Computed values

Crystal	Space group	Case	Theory	Remark	Result	expt.
Rh3Pb2Se2	R-3m	-	GGA-PBEsol	-	calculated band gap 0.00 eV	-
Y2TaNbO8	P2	-	PBE0@PBE	-	calculated smallest valence-to-conduction band gap at the same k-point 6.598 eV	-
InGa3Se2S2	P3m1	-	PBE+D3(BJ)	-	unit-cell parameter a 3.754 Å; lattice constant c 15.91 Å; density ρ 4.670 g/cc; mean nearest-neighbour (NN) spacing 2.462 Å; shortest Se–neighbor distance in the first coordination shell 2.473 Å; longest Se–X distance (X = first-shell neighbor) 2.476 Å	-
CuPt-ordered In0.5Ga0.5P	-	-	r²SCAN	-	mean atomic volume 23.0 Å³ per atom	-
SnGeSSe	Pm	-2% biaxial strain in the (001) plane	rev-vdW-DF2	-	longest Se–X distance (X = first-shell neighbor) 2.816 Å; out-of-plane strain normal to (001) 1.028 %	-
TiWGe	P-62m	-	PET-OMat-S (machine-learned potential)	-	bulk modulus B 185 GPa	-
NaNbO3	Pnma	-	GGA-PBEsol	without LO-TO splitting	maximum zone-center phonon frequency (no LO-TO splitting) 899 1/cm	-
PdP2	C2/c	+1.5% biaxial strain in the (001) plane	PET-OMat-S (machine-learned potential)	without LO-TO splitting	maximum zone-center phonon frequency (no LO-TO splitting) 435 1/cm	-
ordered Ge0.9Si0.1	R3m	(0001)-plane biaxial strain: -0.5%	GGA-PBE	-	calculated band gap 0.00 eV	-
RhCo3	Pm-3m	-	PET-OMat-S (machine-learned potential)	-	Hill shear modulus 86.54 GPa; E_Hill 208.9 GPa; E − E(Cmmm) -8.24 meV/atom; Voigt-Reuss-Hill Poisson ratio ν_VRH 0.207; speed of sound (longitudinal, polycrystalline) 4.895 km s⁻¹; v_t (polycrystal) 2.975 km s⁻¹	-
ordered InSe0.25S0.75	P1	(001)-plane biaxial strain: +1.5%	GW (G0W0@PBE)	-	calculated band gap 2.02 eV	-
ordered Na0.5Li0.5H	P4/mmm	-	PBE+D3(BJ)	-	E_f -0.30 eV per atom	-
SnGe2Se3	C2/m	at 1.5 GPa	GGA-PBE	-	unit-cell parameter a 21.09 Å; lattice parameter b 4.059 Å; lattice constant c 7.066 Å; density ρ 5.831 g/cc; mean nearest-neighbour (NN) spacing 2.821 Å; shortest Ge–neighbor distance in the first coordination shell 2.792 Å	-
CsSnI2Br	P4/mmm	(001)-plane biaxial strain: +2.4%	LDA	-	unit-cell parameter a 6.218 Å; lattice constant c 5.613 Å; density ρ 4.479 g/cc; mean nearest-neighbour (NN) spacing 3.204 Å; shortest Br–neighbor distance in the first coordination shell 2.806 Å; longest Br–X distance (X = first-shell neighbor) 2.806 Å	-
Al5GaN6	P31m	-	PET-MAD-S 1.6 (machine-learned potential)	without LO-TO splitting	maximum zone-center phonon frequency (no LO-TO splitting) 725 1/cm	-
ordered In0.5Al0.5As	P3m1	-	r²SCAN	-	mean atomic volume 25.5 Å³ per atom	-
NbTi2Si2Ge	P2/m	+1.5% biaxial strain in the (001) plane	r²SCAN	-	longest Si–X distance (X = first-shell neighbor) 3.103 Å; out-of-plane strain normal to (001) -1.511 %	-
Zn2CdO3	Cmc2_1	-	GGA-PBE	-	longest O–X distance (X = first-shell neighbor) 2.255 Å	-
Mo3Al5	P4/mmm	-	MACE-MPA-0 (machine-learned potential)	-	E_f -0.15 eV per atom	-
wurtzite ZnSe	P6_3mc	uniaxial strain ε = +1% along [0001]	GGA-PBE	-	mean atomic volume 23.6 Å³ per atom	unstrained ZnSe (P63mc): volume = 22.39 Å³/atom (diffraction)
chalcopyrite LiInTe2	I-42d	-	PET-MAD-S 1.6 (machine-learned potential)	-	mean atomic volume 33.1 Å³ per atom	-
ZrSi4C5	R3m	-	GGA-PBE	-	mean atomic volume 11.6 Å³ per atom	-
orthorhombic La2Ti2O7	Cmc2_1	uniaxial strain ε = -3.6% along [010]	PET-OMat-S+D3(BJ) (machine-learned potential)	-	strain energy per atom 10.08 meV/atom; uniaxial stress (tension positive) -7.102 GPa	-
Sr3HfMn2O9	P4/mmm	-	r²SCAN	not the ground state	density ρ 6.371 g/cc; mean nearest-neighbour (NN) spacing 2.080 Å; unit-cell parameter a 3.948 Å; lattice constant c 11.63 Å; average distance from the Mn site to its 6 nearest neighbors 1.937 Å	-
CoNi2B3	Amm2	(001)-plane biaxial strain: +1%	GGA-PBE	-	calculated band gap 0.00 eV	-
Sr2WMoO6	Fm-3m	-	r²SCAN	-	average DOS within approximately ±0.2 eV of the Fermi level 0.185 states/eV per atom; spin polarization near E_F -49.39 %; maximum atom-resolved spin moment 1.245 μB	-
WIr3O8	C2/m	-	PET-MAD-S 1.6 (machine-learned potential)	-	frequency of the lowest Γ-point optical mode (negative values denote imaginary frequencies) 93.71 1/cm	-
CsYHgSe3	Cmcm	+2% biaxial strain parallel to (001), zero out-of-plane strain	r²SCAN	-	calculated smallest valence-to-conduction band gap at the same k-point 1.826 eV	unstrained CsYHgSe3 (orthorhombic, Cmcm): band gap = 2.54 eV (single crystal, (001) face, measured on (001) crystal face)
Al5InN6	P31m	+3% biaxial strain parallel to (0001), zero out-of-plane strain	PBEsol+D3(BJ)	-	strain energy per atom 27.86 meV/atom; mean biaxial stress (tension positive) 12.89 GPa	-
GeHf2O6	C2	-	GGA-PBE	-	average distance from the Hf site to its 4 nearest neighbors 1.947 Å	-
hexagonal GeSb4Te7	-	-	r2SCAN+rVV10	-	E_f -0.12 eV per atom	formation enthalpy = -135.32 kJ/mol (layered tetradymite-like, 298 K, silver-saturated, extrapolated from 455-505 K, EMF of galvanic cells)
VMoC	I-4m2	-	GGA-PBEsol	-	density ρ 7.570 g/cc; mean nearest-neighbour (NN) spacing 1.995 Å; unit-cell parameter a 4.157 Å; lattice constant c 8.068 Å; average distance from the V site to its 3 nearest neighbors 2.051 Å	-